DFT results

TiGeO4 (space group No. 12) by PBEsol → volume 10.9 Å³/atom
LaEu3Fe4C4 (space group No. 107) by PBEsol → volume 15.9 Å³/atom
1T-HfSe2 (space group P-3m1) by r2SCAN+D3(BJ) → volume 25.1 Å³/atom
Li2MgGeSe2S2 (space group No. 5) by r2SCAN → volume 22.6 Å³/atom
ZrPd2Au (space group No. 139), at p = 10 GPa by HISS+SOC → volume 15.8 Å³/atom
NbCrMo (space group No. 74) by OFR2 → volume 15.2 Å³/atom
Hf2GaBi3 (space group No. 115), -4.5% isotropic strain within the (001) plane by r2SCAN → volume 22.6 Å³/atom
Sr6Ca2N4Se (space group No. 160) by PET-MAD-S 1.6 (machine-learned potential) → volume 26.6 Å³/atom
BaYAgSe3 (space group Cmcm) by WC → volume 26.2 Å³/atom [experiment: volume = 26.36 Å³/atom (diffraction)]
Nb5Al (space group Cmmm) by HSE06 → volume 17.5 Å³/atom
Hf2WGa3 (space group No. 166) by HSE06 → volume 17.2 Å³/atom
TiRh2Al (space group Fm-3m) by r2SCAN → volume 14.0 Å³/atom
CsK2I3 (space group No. 164) by vdW-DF → volume 50.9 Å³/atom
ScAgGaSn (space group Pmmm) by PET-OMat-S (machine-learned potential) → volume 19.9 Å³/atom
SrHSCl (space group P63mc) by PET-OMat-S (machine-learned potential) → volume 28.8 Å³/atom
Al2SiO5 (space group No. 63) by PBEsol → volume 9.3 Å³/atom [experiment: Al2SiO5 (P-1): volume = 9.13 Å³/atom (diffraction)]